DFT results

B1 BaO; PBEsol (remark: doubtful: two programs disagree under PBEsol; without LO-TO splitting); highest zone-center phonon frequency 96 cm-1; vs experimental value: highest zone-centre phonon 146 cm⁻¹ (infrared TO mode)
AsLiSn (space group No. 166), -2% biaxial strain in the (10-10) plane; PET-OMAD-S (machine-learned potential) (remark: without LO-TO splitting); highest zone-center phonon frequency 353 cm-1
BaNi (space group No. 194); r2SCAN (remark: without LO-TO splitting); highest zone-center phonon frequency 265 cm-1
BaFGe (space group No. 166); PBEsol (remark: without LO-TO splitting); highest zone-center phonon frequency 237 cm-1
InGa2AlSb4 (space group Amm2); LDA (remark: without LO-TO splitting); highest zone-center phonon frequency 318 cm-1
MgHg3Se2Te2 (space group P3m1), at 8 GPa; PBEsol (remark: without LO-TO splitting); highest zone-center phonon frequency 320 cm-1
Al₂InMg₉ (space group No. 123); SevenNet-0 (machine-learned potential) (remark: without LO-TO splitting); highest zone-center phonon frequency 224 cm-1
AlCo₃W₂ (space group No. 65), -3.6% biaxial strain in the (001) plane, other dimensions held; HSE06 (remark: without LO-TO splitting); highest zone-center phonon frequency 517 cm-1
S₂Se₂SnTi (space group No. 6), at 6 GPa; r²SCAN+D3(BJ) (remark: without LO-TO splitting); highest zone-center phonon frequency 354 cm-1
ZrSSe (space group P-3m1); rVV10 (remark: without LO-TO splitting); highest zone-center phonon frequency 312 cm-1
CsCl-type KH (space group Pm-3m), +2.4% biaxial strain in the (001) plane, other dimensions held; r2SCAN (remark: without LO-TO splitting); highest zone-center phonon frequency 394 cm-1
ordered ZrTa₀.₅Nb₀.₅O₄F (space group No. 3), +0.75% biaxial strain in the (001) plane; HSE06 (remark: without LO-TO splitting); highest zone-center phonon frequency 918 cm-1
Ta5Mo3 (space group Cmmm); PBEsol (remark: without LO-TO splitting); highest zone-center phonon frequency 233 cm-1
IrKS₂ (space group No. 160), -1.5% uniaxial strain along [0001]; r2SCAN (remark: without LO-TO splitting); highest zone-center phonon frequency 349 cm-1
Hf₅Pt₃ (space group No. 115), +3% uniaxial strain along [001]; HSE06 (remark: without LO-TO splitting); highest zone-center phonon frequency 240 cm-1
Sr2Hg2PAs (space group P-6m2); PBEsol (remark: without LO-TO splitting); highest zone-center phonon frequency 152 cm-1